First-principles data

- Sr8SnPbO12 (R-3), -2% uniaxial strain along [11-20]: PBEsol volume 15.4 Å³/atom
- ordered Ga0.2Al0.8As (I-4m2, No. 119): vdW-DF (remark: doubtful: it includes the strain energy of another functional's geometry) E_f -0.54 eV/atom
- C1 Si1 (P3m1, No. 156), (11-20) biaxial strain, ε = +1%: LDA calculated lowest direct band-gap energy E_dir 2.830 eV; vs experimental value: unstrained C1 Si1 (3C, F-43m): smallest direct gap = 6.0 eV (298 K)
- Mo5 N3 V1 (P3m1, No. 156): r²SCAN N(E) within ~0.2 eV of E_F 0.598 states/eV per atom
- beta-quartz SiO2, uniaxial [0001] strain of -1.6%: PET-OMat-S+D3(BJ) (machine-learned potential) volume 13.8 Å³/atom; vs experimental value: unstrained SiO2 (P6222): volume = 13.23 Å³/atom (diffraction)
- Au4B (R-3m), -2.4% biaxial strain in the (0001) plane: r²SCAN (remark: doubtful) c 15.87 Å
- Ge1 Mn1 S3 (Cmcm, No. 63): HSE06 net magnetization 0.81 Bohr magnetons per atom
- Fe2 Pd1 Ti3 (P4/mmm, No. 123), (001) biaxial strain, ε = +2%: r²SCAN ε_zz (z normal to the (001) plane) -2.146 %
- WIr2Co (I4/mmm): PBEsol lowest zone-center optical phonon frequency (negative if imaginary) 136.4 cm⁻¹
- D022 VAl3 (I4/mmm, No. 139), [100], [001] shear strain component = +2.4%: PBEsol N(E) within ~0.2 eV of E_F 0.256 states/eV per atom, mean Fermi velocity ⟨v_F⟩ 1.992 10⁵ m/s, strain energy per atom 2.767 meV atom⁻¹, τ_shear 2.551 GPa
- ordered Ti0.25Zr0.75SSe (P3m1, No. 156): HSE06+D3(BJ) calculated E_gap 0.94 eV
- C4H10Cl2N10Zn (C2/c, No. 15), (001) biaxial strain, ε = +2.4%: rVV10 (remark: doubtful) hole effective mass (harmonic mean over directions) 7.527 m_e
- Al1 Nb1 O6 Sr2 (P4/mmm, No. 123), uniaxial [001] strain of -1%: HLE17 calculated E_gap 0.68 eV
- Pb3Hg2Te5 (R-3m): r²SCAN E_f -0.31 eV/atom
- Mo1 Os3 (Pmmn, No. 59), (100) biaxial strain, ε = +1.5%: rev-vdW-DF2 N(E) within ~0.2 eV of E_F 0.785 states/eV per atom, strain energy per atom 13.90 meV atom⁻¹, average in-plane stress (tensile positive) 10.01 GPa
- pyrite-type SiN2, uniaxial [001] strain of +2.4%: HSE06 volume 7.3 Å³/atom